Computed values

At the HSE06+D3(BJ) level, a neutral S vacancy (VS) (next to 3 Pt) in monoclinic IrPt2S6 (C2/m) (27-atom cell, from the pure elements) (remark: doubtful: it includes the strain energy of another functional's geometry) shows a defect formation energy of 2.02 eV.
According to r²SCAN, Sr2CuO2Cl (R-3m) has a unit-cell parameter a of 4.012 Å and a unit-cell edge length c of 27.46 Å.
At the GGA-PBEsol level, a neutral Mo vacancy (VMo) (site 1 of 4) in cubic Nb3Mo13 (Pm-3m) (32-atom cell, Mo-rich) (remark: doubtful) shows a defect formation energy of 3.95 eV.
According to GGA-PBEsol, a neutral Au antisite on the In site (AuIn) in tetragonal CrAu6In (P4/mmm) (32-atom cell, from the pure elements) (remark: not the ground state) has a defect formation energy of 0.31 eV.
According to evGW0@r2SCAN, the (10-10) surface plane of trigonal KRhSe2 (P-3m1) (6.6 Å film) has a calculated VBM–CBM gap of 1.58 eV.
According to GGA-PBEsol, a neutral H interstitial in CdGa2O4 (P-42m) (28-atom cell, from the pure elements) (remark: doubtful) has a defect formation energy of -0.14 eV.
At the BLYP level, the (100) surface plane of monoclinic Mg3Rh2Zn4 (C2/m) (4.2 Å film) shows a work function Φ of 3.14 eV.
According to HLE17, rhombohedral Yb3Pt4 (R-3) has an average DOS within approximately ±0.4 eV of the Fermi level of 0.377 states/eV per atom.
According to r²SCAN, MgIn2S2Te2 (C2) has an electron effective mass m* of 0.22 m_e.
According to GGA-PBEsol, Co3Sn2S2 (R-3m) has an average DOS within approximately ±0.4 eV of the Fermi level of 0.557 states/eV per atom, a spin polarization near the Fermi level of 14.82 % and a maximum atom-resolved spin moment of 0.318 Bohr magnetons. Measurements on Co3Sn2S2 (R-3m) find an ordered moment of 0.3 μB (rhombohedral shandite, for Co, earlier transport measurements as cited).
At the r²SCAN level, the (010) surface plane of orthorhombic Sc2ZrCoCu2Al3 (Amm2) (11.3 Å film) shows a work function Φ of 3.35 eV.
According to OFR2, Si substituting for Sb (next to 2 Au and 3 Se) in AuSb3Se3 (P21/m) (1 in 12) (remark: doubtful: it includes the strain energy of another functional's geometry) has an energy of substitution of 0.40 eV.
At the r²SCAN level, Fe substituting for Rh (next to 2 Cu, 6 Mg and 6 Rh) in Mg5Rh6Cu (C2/m) (1 in 12) shows an average DOS within approximately ±0.4 eV of the Fermi level of 0.650 states/eV per atom, a spin polarization near the Fermi level of -7.01 %, a total magnetic moment per cell of 4.048 Bohr magnetons and a maximum atom-resolved spin moment of 3.321 Bohr magnetons.
According to PBEsol+DMFT, tetragonal Pt5NiP (P4/mmm) (remark: not the ground state) has a largest long-lived d-shell local moment in the paramagnetic state of 0.570 Bohr magnetons and a largest instantaneous d-shell magnetic moment of 1.070 Bohr magnetons.
At the HSE level, Ni substituting for Au in HfZr2PtAu2Al3 (Amm2) (1 in 8) shows an energy of substitution of 0.35 eV.
According to GGA-PBEsol, the (110) surface plane of tetragonal Mg4Pd5Cu (P4/mmm) (8.9 Å film) has a work function Φ of 4.18 eV.
According to r²SCAN, a slab cut parallel to the (110) plane of Fe2CuAl3 (about 8 Å thick) (remark: doubtful) has a work function Φ of 4.51 eV.
According to PBEsol+SOC, the (010) surface of LiPrO2 (P21/c) (6.0 Å film) has a maximum atom-resolved spin moment of 1.809 Bohr magnetons and a maximum absolute site-resolved orbital moment m_orb of 1.367 Bohr magnetons.
At the optB88-vdW level, the (110) surface plane of tetragonal Fe3Co2Pd (P4/mmm) (7.7 Å film) shows an average DOS within approximately ±0.2 eV of the Fermi level of 0.881 states/eV per atom, a spin polarization near the Fermi level of -61.56 % and a maximum atom-resolved spin moment of 3.010 Bohr magnetons.
At the r²SCAN level, Pb substituting for Ge (site 2 of 2) in Sr2AuGe3 (Fmmm) (1 in 12) shows an energy of substitution of 0.75 eV.
At the rVV10 level, a 2D sheet of tetragonal V3S2 (I4/mmm) (3 layers) shows a calculated VBM–CBM gap of 0.00 eV.
According to GGA-PBEsol, the (110) surface plane of tetragonal PrAlGe (I41md) (4.4 Å film) has a mean nearest-neighbour (NN) spacing of 2.641 Å, a slab thickness between the outermost nuclei of 3.115 Å and a shortest interatomic distance d_min of 2.446 Å.
At the optPBE-vdW level, the (110) surface of Sc3CP (Cmcm) (6.6 Å film) shows a work function Φ of 3.48 eV.
At the DD-r2SCANH level, Cs3RhF6 (R-3) shows a calculated maximum gap around the Fermi energy of 7.683 eV and a calculated HOMO-LUMO energy gap ΔE_HL of 7.683 eV.